AM05 gives hexagonal triiron nitride (P6322) (spins up-down-up-down) a maximum site-projected spin moment of 1.420 Bohr magnetons and a total energy with respect to the ferromagnetically initialised state of 144.7 meV per Fe atom. In the lab, Fe3N (P6322) shows an ordered moment of 2.2 μB (powder, for Fe, 4.2 K, time-of-flight neutron diffraction).